Within DFT-r2SCAN, TiMoN2 (P-6m2) (remark: without LO-TO splitting) is found to have a top optical phonon of 583 cm⁻¹.
zinc-blende ZnSe (-0.8% [001] uniaxial strain) was studied in DFT-PBEsol (remark: without LO-TO splitting), where its top optical phonon equals 212 cm⁻¹. When unstrained ZnSe (zincblende, F-43m) is measured, the highest zone-centre phonon is 207 cm⁻¹ (Raman scattering).
zinc-blende AlP (F-43m) (+1.6% biaxial strain in the (110) plane) was studied in DFT-PBEsol (remark: without LO-TO splitting), where its top optical phonon equals 425 cm⁻¹. Experiment gives unstrained AlP (sphalerite, F-43m) a zone-centre TO phonon of 439 cm⁻¹ (298 K).
WGeSi (I4mm) was studied in SevenNet-l3i5 (machine-learned potential) (remark: without LO-TO splitting), where its top optical phonon equals 411 cm⁻¹.
Within DFT-PBEsol, PdTe2 (P-3m1) (at 0.5 GPa) (remark: without LO-TO splitting) is found to have a top optical phonon of 186 cm⁻¹.
Within PET-OMAD-S (machine-learned potential), CaCrS4 (I4_1/amd) (remark: without LO-TO splitting) is found to have a top optical phonon of 538 cm⁻¹.
Within DFT-PBEsol, CaCN2 (R-3m) (+1.5% biaxial strain in the (0001) plane, other dimensions held) (remark: without LO-TO splitting) is found to have a top optical phonon of 2067 cm⁻¹. Experiment gives unstrained CaCN2 (R-3m) a highest zone-centre phonon of 2031 cm⁻¹ (powder, IR absorption).
B32 LiGa was studied in DFT-r2SCAN (remark: without LO-TO splitting), where its top optical phonon equals 365 cm⁻¹.
Within DFT-r2SCAN, TaVN (P4/nmm) (remark: without LO-TO splitting) is found to have a top optical phonon of 554 cm⁻¹.
Within PET-OMAD-S (machine-learned potential), AlBNSb (R3m) (remark: without LO-TO splitting) is found to have a top optical phonon of 838 cm⁻¹.
Within PET-MAD-S 1.6 (machine-learned potential), L11 PtCu ((0001) biaxial strain, ε = +3%) (remark: without LO-TO splitting) is found to have a top optical phonon of 250 cm⁻¹.
Within DFT-PBEsol, LuBi2O4Cl (P4/mmm) (remark: without LO-TO splitting) is found to have a top optical phonon of 542 cm⁻¹.
D022 titanium trialuminide (I4/mmm) was studied in DFT-r2SCAN (remark: without LO-TO splitting), where its top optical phonon equals 361 cm⁻¹.
Within SevenNet-l3i5 (machine-learned potential), TaWTi2 (F-43m) (on the lattice of TaWMo2) (remark: without LO-TO splitting) is found to have a top optical phonon of 223 cm⁻¹.
Au2PdIn (P3m1) was studied in DFT-PBEsol (remark: without LO-TO splitting), where its top optical phonon equals 203 cm⁻¹.
Within DFT-PBE, cubic diamond (carbon) (under 9 GPa) (remark: without LO-TO splitting) is found to have a top optical phonon of 1319 cm⁻¹. Measurements on C (diamond, Fd-3m) at ambient pressure find a highest zone-centre phonon of 1332 cm⁻¹ (single crystal, Raman).